Experiment gives unstrained SiC (F-43m) a volume of 10.35 Å³/atom (diffraction). Within DFT (PBE), zinc-blende SiC (+2% (001) biaxial strain) is found to have a volume per atom of 10.7 Å³/atom.
Within rigid-ion Morse (force field), NiCoO2 (R-3m) (+0.75% (0001) biaxial strain) is found to have a volume per atom of 13.4 Å³/atom.